formula, symmetry, system, method, remark, result, experiment
YZr2Al6, P6/mmm, -, MS-B86bl, -, formation energy -0.47 eV per atom, -
LiBiTi2O6, Pmm2, -, DFT-HSE06, -, volume 13.2 Å³ per atom, -
In3Al2P5, R3m, -, DD-r²SCANH, -, calculated smallest direct gap 2.262 eV, "In3Al2P5 (alloy, P63mc): band gap 2.23 eV (nanostructure, 300 K, photoluminescence)"
RuIn3, P4_2/mnm, biaxially strained by -2.4% in the (110) plane, DFT-r2SCAN, without LO-TO splitting, highest zone-center phonon frequency 272 cm⁻¹, -